Computed values

Calculations on AgCuSn$_2$ (space group P4mm, No. 99) with MS2 (remark: doubtful) yield a mean Fermi velocity ⟨v$_F$⟩ of 9.135 10⁵ m/s. With RPBE, we obtain for B2 cobalt monosilicide a magnetic moment of 0.30 μ_B/atom. With GGA-PBE, we obtain for AsNb$_2$P$_3$ (space group Cm, No. 8) a mean atomic volume of 16.7 Å³ per atom. Experiment gives unstrained Be2C (Fm-3m) a volume of 6.77 Å³/atom (diffraction). With GGA-PBE, we obtain for antifluorite beryllium carbide (uniaxial strain ε = +1.5% along [110]) a mean atomic volume of 6.9 Å³ per atom. Calculations on lead zirconium oxide (PbZrO$_3$) (space group P4mm, No. 99) (constrained to the PbTiO$_3$ lattice) with LDA (VWN) yield a computed direct gap E$_g$,dir of 2.536 eV. As measured, NiFe (P4/mmm) has a volume of 11.49 Å³/atom (diffraction). Calculations on L10 NiFe (space group P4/mmm) with optB88-vdW yield a mean atomic volume of 11.2 Å³ per atom. With DFT-LDA, we obtain for Al$_4$TiW (space group Amm2, No. 38) a DOS within ~0.2 eV of E$_F$ of 0.597 states/eV per atom. With GGA-PBE, we obtain for titanium monosilicide (TiSi) (space group F-43m, No. 216) (under 12 GPa pressure) a mean atomic volume of 20.9 Å³ per atom. With DFT-LDA, we obtain for Ta5As6 (space group P63/mcm) (remark: doubtful: it includes the strain energy of another functional's geometry) a ΔH$_f$ of -0.22 eV atom⁻¹. In the lab, Fe3Sn (P63/mmc) shows a volume of 13.98 Å³/atom (diffraction). With GGA-PBEsol, we obtain for Fe3Sn (space group P63/mmc) (spins alternating (0001) planes) a mean atomic volume of 13.1 Å³ per atom. With DFT-LDA, we obtain for CuTi (space group P-6m2, No. 187) a DOS within ~0.2 eV of E$_F$ of 1.175 states/eV per atom and a mean Fermi velocity ⟨v$_F$⟩ of 2.709 10⁵ m/s. Calculations on O$_6$Sr$_2$TiZr (space group P4mm, No. 99) with GGA-PBEsol yield a minimum optical phonon frequency ω$_{min}$ at the Γ point (imaginary modes negative) of -113.8 cm⁻¹, an ε$_∞$ (isotropic average) of 5.169, a polarization-averaged long-wavelength refractive index of 2.273 and a double refraction (n$_e$ − n$_o$) of -0.066. With rigid-ion Morse (force field), we obtain for Al$_2$CaO$_6$Zr (space group R32, No. 155) (under 3 GPa pressure) a mean atomic volume of 9.8 Å³ per atom. With DFT-LDA, we obtain for RuCo3Si8 (space group Cmmm) a ΔH$_f$ of -0.53 eV atom⁻¹. With r²SCAN, we obtain for B$_4$C$_4$LuY (space group P4/m, No. 83) a mean atomic volume of 10.0 Å³ per atom. With HSE06@PBE, we obtain for In$_6$SSe$_4$Te (space group Cm, No. 8) (-3.6% (001) biaxial strain) a computed VBM–CBM gap of 1.63 eV. Calculations on ScTaO4 (space group I-4m2) with RPBE (remark: doubtful: it includes the strain energy of another functional's geometry) yield a ΔH$_f$ of -3.05 eV atom⁻¹. With GGA-PBE, we obtain for B2NP (space group P3m1) a m$_e$* of 0.42 m0. With r²SCAN, we obtain for BiCu$_4$In (space group P-6m2, No. 187) a mean atomic volume of 16.7 Å³ per atom. Calculations on Ni6AuCu2Sn3 (space group Immm) (-2% biaxial strain in the (100) plane) with GGA-PBEsol yield a DOS within ~0.4 eV of E$_F$ of 0.531 states/eV per atom, a total energy per atom referenced to zero strain of 8.983 meV atom⁻¹ and an average in-plane stress (tensile positive) of -5.528 GPa. With r²SCAN, we obtain for H$_6$LaO$_6$Y (space group P-6, No. 174) a m$_e$* of 0.60 m0. Measurements on unstrained GaN (hexagonal, P63mc) find a band gap of 3.4 eV. With GW (G₀W₀@PBE), we obtain for wurtzite GaN (space group P63mc) (+0.75% biaxial strain in the (0001) plane) a computed VBM–CBM gap of 3.02 eV. With r²SCAN, we obtain for ε-iron monosilicide (space group P2$_1$3, No. 198) (under 4 GPa pressure) a mean atomic volume of 10.6 Å³ per atom. With AM05, we obtain for RuAg (space group Cmmm) (remark: doubtful) a magnetic moment of 0.00 μ_B/atom.